Computed values

Experimentally, Ir2EuSi2 (I4/mmm) has a Debye temperature of 270 K (single crystal, calorimetric, low-temperature specific heat). Calculations on tetragonal Ir$_{2}$EuSi$_{2}$ (space group I4/mmm, No. 139) with r²SCAN0 yield a T$_{Debye}$ of 388 K.